Simulation summary

Compound & Space group & Case & measured & Theory & Remark & Result \\
\hline
ordered CuGa₀.₇₅Al₀.₂₅Te₂ & C2, No. 5 & - & CuGa0.75Al0.25Te2 (alloy, I-42d): band gap 1.34 eV (nanostructure) & HSE06 & - & calculated band gap with SOC 1.21 eV \\
Ga2SbAs & I-42d & - & - & the study of doping limits (r2SCAN+rVV10, against HSE06's band edges) & - & n-type Fermi-level pinning position below the conduction band edge -0.18 eV; p-type doping limit above the VBM -0.86 eV \\
Ge3I4Br2 & C2/m & - & - & evGW0 & - & calculated band-gap energy 3.01 eV \\
TaNS & P2₁3, No. 198 & - & - & r2SCAN+rVV10 & - & ρ_calc 8.87 g cm⁻³; signed distance to the hull of all other phases (positive above) 72 meV per atom; E_coh per atom 6.60 eV per atom \\
PtMg₂O₄ & I4̄2d, No. 122 & - & - & HSE06 & - & calculated band-gap energy 3.80 eV \\
Sc₇Ge₄ & C2/m, No. 12 & - & - & r2SCAN & - & V/N 20.5 A^3/atom \\
Ca2LaReO4(PO4)2 & I41/amd & - & - & r2SCAN & - & magnetization M 0.00 Bohr magnetons per atom \\
ScNi₄Mg₁₂CuO₁₈ & P4/nmm, No. 129 & - & - & r2SCAN+U & - & G 111 GPa; Young's modulus 275 GPa \\
RuCo₂ScB₂ & Cmmm, No. 65 & - & - & r2SCAN & - & ΔH_f -0.47 eV per atom \\
HfGeO4 & I41/amd & - & - & r2SCAN & - & ρ_calc 7.52 g cm⁻³; signed distance to the hull of all other phases (positive above) 20 meV per atom; E_coh per atom 6.41 eV per atom \\
AuVO4 & P21/m & - & - & r2SCAN+rVV10 & - & ρ_calc 6.15 g cm⁻³; signed distance to the hull of all other phases (positive above) 88 meV per atom; E_coh per atom 4.80 eV per atom \\
TiYSbO₆ & P312, No. 149 & - & - & HSE06 & - & calculated band-gap energy 4.64 eV \\
TiCuCsSeS₂ & Pnma, No. 62 & - & - & r2SCAN+rVV10 & - & ρ_calc 4.57 g cm⁻³; signed distance to the hull of all other phases (positive above) 8 meV per atom; E_coh per atom 4.39 eV per atom \\
Mg₂SiO₄ & Fd3̄m, No. 227 & - & volume 9.36 Å³/atom (diffraction) & r2SCAN & - & V/N 9.4 A^3/atom \\
TaScGe(101̄0) surface & P6̄2m, No. 189 & - & - & r2SCAN & - & work function 3.42 eV \\
CsTe4 & I4/mmm & - & - & r2SCAN & - & ΔH_f -0.27 eV per atom \\
ordered AgIn₀.₅Ga₀.₅TeSe & C2, No. 5 & - & - & r2SCAN+rVV10 & - & calculated smallest direct gap 0.65 eV \\
CdMgSr₃As₂Se₂ & P6₃mc, No. 186 & - & - & r2SCAN+rVV10 & - & V/N 27.6 A^3/atom \\
Al₇Ag₅Ba(101) surface & Imm2, No. 44 & - & - & r2SCAN & on the second side of (101), nearest to Al & kinetic barrier to dissociation of surface-bound NH₃ with the r2SCAN meta-GGA 1.12 eV; activation barrier E_a for dissociative adsorption of NH₃(g) calculated with the r2SCAN functional 0.29 eV; r2SCAN dissociative adsorption energy of NH₃ (adjacent fragments) -1.29 eV; r2SCAN TS energy for NH₃ dissociation relative to the gas-phase molecule and clean surface 0.29 eV \\
Ga₅Fe(001) surface & I4/mcm, No. 140 & slab: large & - & RPBE & - & hydrogen adsorption energy calculated with the RPBE functional -0.20 eV; CO adsorption energy using the revised PBE functional of Hammer, Hansen and Nørskov -0.91 eV; RPBE adsorption energy difference ΔE_H − ΔE_CO 0.71 eV \\
Zn₂Pd₂NiSr₅(041) surface & Cmc2₁, No. 36 & no spin & - & r2SCAN & - & surface energy γ 0.44 J m-2 \\
Cs4Ag2VAsTe8 & P-1 & (01-1) surface & - & r2SCAN+rVV10 & - & surface energy γ 0.21 J m-2 \\
ZrCoSi & Pnma & (201) surface & - & r2SCAN & - & surface energy γ 2.21 J m-2 \\
Co₁₁Fe₈Ge₄ & P4̄2m, No. 111 & elements: metals & - & r2SCAN & - & formation energy E_f of the most favorable swap defect between two different elements 0.40 eV \\
Cd₄NO₃F₇ & Pcca, No. 54 & - & - & HSE06+D3 & - & calculated smallest direct gap 3.55 eV; calculated band gap with SOC 3.55 eV; ρ_calc 5.68 g cm⁻³; signed distance to the hull of all other phases (positive above) 22 meV per atom \\
Ta₆BCN(21̄1̄2) surface & P312, No. 149 & - & - & r2SCAN & - & surface energy γ 3.06 J m-2 \\
ScW2AlB4 & P63/mmc & (10-14) surface & - & r2SCAN & - & surface energy γ 2.57 J m-2 \\
CuPdSb₂(202̄1) surface & P3̄m1, No. 164 & - & - & r2SCAN & - & work function 4.61 eV \\
MnCo5Pt4 & C2 & - & - & r2SCAN & - & V/N 13.2 A^3/atom \\
orthorhombic GeSe & - & - & volume 22.91 Å³/atom (diffraction) & r2SCAN+D4 & - & V/N 24.1 A^3/atom \\
TlBr & Cmcm, No. 63 & - & TlBr (Pm-3m): volume 31.52 Å³/atom (diffraction) & r2SCAN+rVV10 & - & V/N 32.7 A^3/atom \\
PbSrSIF & P4/nmm, No. 129 & - & - & optB86b-vdW & - & ΔH_f -1.99 eV per atom \\